DFT (r2SCAN) gives RbAu₂ (space group Fd3̄m) an atomic volume of 23.9 Å³ per atom. r²SCAN+rVV10 predicts that B3 beryllium telluride has an atomic volume of 22.6 Å³ per atom. DFT (r2SCAN) predicts that CuPSe (space group C222₁) has an atomic volume of 19.2 Å³ per atom. r²SCAN+rVV10 gives Nb₂Pd (space group Fmmm) an atomic volume of 16.6 Å³ per atom. DFT (r2SCAN) gives LaY2IrCl3 (space group P21/m) an atomic volume of 28.9 Å³ per atom. r²SCAN+D4 gives 2H-CdI2 (space group P-3m1) an atomic volume of 36.6 Å³ per atom. In experiments on CdI2 (P3m1), the volume is 35.47 Å³/atom (diffraction). DFT (r2SCAN) predicts that SrCaTi₂O₆ (space group R3) has an atomic volume of 11.7 Å³ per atom. DFT (r2SCAN) predicts that Be₇SiN₆ (space group Cm) has an atomic volume of 7.2 Å³ per atom. DFT (r2SCAN) predicts that Li₅P (space group P6/mmm) has an atomic volume of 14.2 Å³ per atom. DFT (r2SCAN) gives Cu₂ZnGa (space group P3̄m1) an atomic volume of 13.5 Å³ per atom. DFT (r2SCAN) gives NaSrAg₄ (space group F4̄3m) an atomic volume of 22.4 Å³ per atom. r²SCAN+rVV10 gives Cu₂TeBr₆ (space group R3̄) an atomic volume of 27.7 Å³ per atom. DFT (r2SCAN) gives BaIn₂ (space group P6₃/mmc) an atomic volume of 33.2 Å³ per atom. DFT (r2SCAN) gives ZrTaTcOs (space group F-43m) an atomic volume of 16.6 Å³ per atom. r²SCAN+rVV10 gives BaMg₂CoH₈ (space group Pmmm) an atomic volume of 10.6 Å³ per atom. r²SCAN+rVV10 gives BaHg (space group Pm3̄m) an atomic volume of 35.0 Å³ per atom.